Calculated properties

Task: estimate the DFT-r2SCAN result for the (102) surface of chalcopyrite GaAlAs2 (I-42d).
Answer: surface energy 0.79 J m-2

Q: What does r2SCAN+rVV10 give for As4 Ni1 Pd1 (P21/c)?
A: The magnetic moment is 0.00 μB per atom.

Task: estimate the DFT-PBEsol result for Hf1 O4 Si1 (I41/amd).
Answer: modulus of rigidity (G) 108 GPa and Young's modulus E 280 GPa
Measurements on it find a Young's modulus of 297 GPa (powder, nanoindentation).

Q: What does r2SCAN+rVV10 give for Al2 Te4 Zn1 (100) (I-4)?
A: The ionisation potential from a semi-local functional is 6.11 eV and the depth of the conduction band minimum below the vacuum level in semilocal DFT is 4.06 eV.